Simulation summary

crystal & space group & theory & cell volume per atom [Å³ per atom] & observed \\
\hline
C$_{7}$H$_{8}$CuIN$_{2}$O$_{2}$ & P$\bar{1}$ & r²SCAN+rVV10 & 10.6 & volume = 11.41 Å³/atom (296 K, diffraction) \\
BaZnAlGe2 & I-4m2 & r2SCAN meta-GGA & 22.9 & - \\
Cs$_{5}$GaAs$_{2}$ & R$\bar{3}$m & r²SCAN+rVV10 & 67.1 & - \\
Ag$_{2}$MgGaTe$_{4}$ & I$\bar{4}$ & r²SCAN+rVV10 & 31.1 & - \\
HfTa$_{2}$B$_{4}$ & Immm & r2SCAN meta-GGA & 10.6 & - \\
C12H26Cl4N2O2Pt & P-1 & r²SCAN+rVV10 & 10.2 & volume = 10.80 Å³/atom (293 K, diffraction) \\
BaYb$_{2}$I$_{6}$ & P$\bar{3}$1m & r²SCAN+rVV10 & 44.4 & - \\
InHfIrO6 & P42nm & r2SCAN meta-GGA & 12.1 & - \\
cobalt distannide & C2/m & r2SCAN meta-GGA & 19.4 & CoSn2 (I4/mcm): volume = 18.42 Å³/atom (diffraction) \\
CoPd5 & P-62m & r2SCAN meta-GGA & 14.5 & - \\
Li2SrGeO2S2 & C2 & r2SCAN meta-GGA & 17.5 & - \\
Na$_{2}$PbTeSe & Cmcm & r²SCAN+rVV10 & 32.1 & - \\